Computed values

RbAlP₂Se₇ (space group C2) was studied in r2SCAN with spin–orbit coupling, where its valence-band spin splitting equals 5 meV, its valence-band spin-splitting strength α_v equals 0.21 eV Å, its conduction band spin-splitting energy equals 14 meV and its SOC-induced spin-splitting parameter α (conduction band) equals 0.32 eV Å. Within r2SCAN+rVV10, C₁₄H₁₀BrF₃O₄ (space group P-1) is found to have a 2p orbital population per C atom (occupied states) of 2.6, an occupied C 2p band center relative to the valence band maximum of -5.03 eV, a 1s orbital population per H atom (occupied states) of 0.7, an occupied H 1s band center relative to the valence band maximum of -5.04 eV, a 2p orbital population per O atom (occupied states) of 4.4 and an occupied O 2p band center relative to the valence band maximum of -3.96 eV. Within r2SCAN+U+rVV10, CdCl2-type NiCl2 (space group R-3m) is found to have a largest local spin moment inside an integration sphere of 1.67 Bohr magnetons. In the lab, it shows an ordered moment of 2.11 μB (for Ni). Cs2UI4F2 (space group C2/m) was studied in r2SCAN+U, where its mean atomic volume equals 43.0 Å³/atom. C₂₁H₃₀AuF₆Sb (space group R3) was studied in r2SCAN+rVV10, where its C15 equals 0.8 GPa. TiTaNi6 (space group P-6m2) was studied in r²SCAN, where its electric field gradient V_zz at Ti equals -2.05 ×10²¹ V/m², its quadrupole asymmetry parameter for titanium equals 0.00, its modulus of the titanium nuclear quadrupole coupling e²Qq/h equals 12.3 MHz, its highest pure quadrupole resonance frequency of titanium equals 2.63 MHz, its electric field gradient V_zz at Ta equals -11.9 ×10²¹ V/m² and its quadrupole asymmetry parameter for tantalum equals 0.00. Within r²SCAN, Cs₂S₂O₃·H₂O (space group C2/m) is found to have a 2p orbital population per O atom (occupied states) of 4.9 and an occupied O 2p band center relative to the valence band maximum of -3.50 eV. Na3Bi2ScSe6 (space group C2/m) was studied in r2SCAN+rVV10, where its electron effective mass along [100] equals 0.33 m_e, its electron effective mass along [010] equals 0.34 m_e and its effective mass of electrons along the ab-plane normal equals 9.2 m_e. Within r²SCAN, Sc₄MnGa₃ (space group R-3m) is found to have a 4p orbital population per Ga atom (occupied states) of 2.6 and an occupied Ga 4p band center relative to the Fermi level of -2.35 eV. ordered Mg₃In₁.₅Al₀.₅ (space group P-3m1) was studied in r²SCAN, where its free-carrier plasma energy without interband screening equals 7.92 eV, its smallest principal value of unscreened ħω_p equals 7.23 eV, its first (lowest) plasmon energy equals 11.53 eV, its plasmonic FOM (−Re ε/Im ε) at 633 nm equals 2.4, its solar absorptance of an opaque sample equals 12 % and its daylight transmission at 10 nm thickness equals 18 %. Sc₃MgIn₄ (space group I4/mmm) was studied in r²SCAN, where its electric field gradient V_zz at Mg equals 0.76 ×10²¹ V/m², its quadrupole asymmetry parameter for magnesium equals 0.00, its modulus of the magnesium nuclear quadrupole coupling e²Qq/h equals 3.67 MHz, its highest pure quadrupole resonance frequency of magnesium equals 1.10 MHz, its electric field gradient V_zz at In equals -12.5 ×10²¹ V/m² and its quadrupole asymmetry parameter for indium equals 0.65. Within r2SCAN+rVV10, HgSnSe (space group Cmcm) is found to have a PDOS(E_F) of mercury 5d orbitals per eV per atom of Hg of 0.001, a PDOS(E_F) of tin 5s orbitals per eV per atom of Sn of 0.023, a PDOS(E_F) of tin 5p orbitals per eV per atom of Sn of 0.054 and a PDOS(E_F) of selenium 4p orbitals per eV per atom of Se of 0.053. Within r2SCAN+rVV10, RbNa₂TaSe₄ (space group I-42m) is found to have an electron effective mass in the ab plane of 1.4 m_e and an effective electron mass in the c direction of 0.91 m_e. Within r²SCAN, Na3OBr (space group Pm-3m) is found to have a modulus of elasticity in shear of 25.5 GPa, a Young's modulus of 61.9 GPa, a Poisson ratio (ν) of 0.21, a ρ_calc of 2.93 g/cm³, an incompressibility K of 36.1 GPa and a universal anisotropy of 0.06. When it is measured, the bulk modulus is 58.6 GPa (cubic). FeSbTe (space group P2₁/c) was studied in r²SCAN, where its mean atomic volume equals 20.5 Å³/atom. CaIrCuGe₂ (space group I-4m2) was studied in r²SCAN, where its imaginary part of the dielectric constant due to interband transitions at 3 eV equals 9.1 and its imaginary part of the dielectric constant due to interband transitions at 5 eV equals 6.8. CuP3O9 (space group P212121) was studied in r²SCAN, where its 3d orbital population per Cu atom (occupied states) equals 8.8, its occupied Cu 3d band center relative to the valence band maximum equals -3.43 eV, its 3p orbital population per P atom (occupied states) equals 1.1, its occupied P 3p band center relative to the valence band maximum equals -5.72 eV, its 2p orbital population per O atom (occupied states) equals 5.0 and its occupied O 2p band center relative to the valence band maximum equals -2.95 eV. Ba2CuIO6 (space group I4/mmm) was studied in r²SCAN, where its plasma frequency equals 1.51 eV, its RMS Fermi velocity equals 3.06 ×10⁵ m/s, its ρ_0 × λ equals 81.0 ×10⁻¹⁶ Ω m², its minimum plasma energy ħω_p equals 1.46 eV, its Drude plasma energy (maximum over directions) equals 1.59 eV and its figure of merit ρλ along the optimal transport axis equals 65.1 ×10⁻¹⁶ Ω m². C₁₀H₂₀Cl₂N₄Pd (space group P2₁/c) was studied in r2SCAN+rVV10, where its electron effective mass m* equals 40.00 m_e. Ta₂MoMn (space group Fm-3m) was studied in r²SCAN, where its reflectance (λ = 450 nm) equals 59 %, its reflectance (λ = 550 nm) equals 53 %, its reflectance (λ = 633 nm) equals 52 % and its reflectance (λ = 650 nm) equals 52 %. Cu8Ge2As (space group Immm) was studied in r²SCAN, where its worst-axis ρ_0λ equals 16.0 ×10⁻¹⁶ Ω m². HgP₁₅ (space group P-1) was studied in r2SCAN+rVV10, where its formation enthalpy equals 0.04 eV atom⁻¹. Within r²SCAN, Ag₂PdF₆ (space group P-31m) is found to have a ∂E_g/∂p of -18.6 meV/GPa, a calculated V(dE_g/dV) of 1.42 eV, a calculated change in the smallest direct energy gap per unit volumetric strain of 1.40 eV and an incompressibility K of 76.4 GPa. Within r²SCAN, Sc4C2BiS (space group P-6m2) is found to have a bulk elastic modulus of 110 GPa. ScCo3Ge2 (space group C2/m) was studied in r²SCAN, where its net spin moment equals 0.00 Bohr magnetons per atom. Within r2SCAN+rVV10 shifted to the HSE06 gap, Rb₃Ag₂NpBr₉ (space group P-3m1) is found to have a calculated absorption onset relative to the band gap of 0.09 eV, an E_onset (direct absorption, α = 10/μm) of 1.50 eV, an absorption coefficient at 589 nm from direct transitions of 2.4 per μm and an ideal solar cell efficiency for a 0.5 μm thick absorber with direct absorption only of 29.8 %. Within r²SCAN, PtB (space group P-1) is found to have a DOS at E_F of 0.20 per eV per atom. Within r²SCAN, CaYAg4 (space group Cmmm) is found to have an optical dielectric constant (real part, 633 nm) of 0.29 and an imaginary part of the dielectric constant at a wavelength of 633 nm of 12. Within r²SCAN, LaFeRhGe₂ (space group I-4m2) is found to have a calculated energy gap of 0.00 eV. Cu₅Ge (space group Cmmm) was studied in r²SCAN, where its 3d orbital population per Cu atom (occupied states) equals 9.8, its occupied Cu 3d band center relative to the Fermi level equals -3.27 eV, its 4s orbital population per Ge atom (occupied states) equals 1.6, its occupied Ge 4s band center relative to the Fermi level equals -9.13 eV, its 4p orbital population per Ge atom (occupied states) equals 3.4 and its occupied Ge 4p band center relative to the Fermi level equals -4.41 eV. Ta2Ni3Zn (space group P63/mmc) was studied in r²SCAN, where its net spin moment equals 0.29 Bohr magnetons per atom. Within r²SCAN, LaAmO₄ (space group R-3m) is found to have an imaginary part of the dielectric constant due to interband transitions at 3 eV of 2.6 and an imaginary part of the dielectric constant due to interband transitions at 5 eV of 3.3.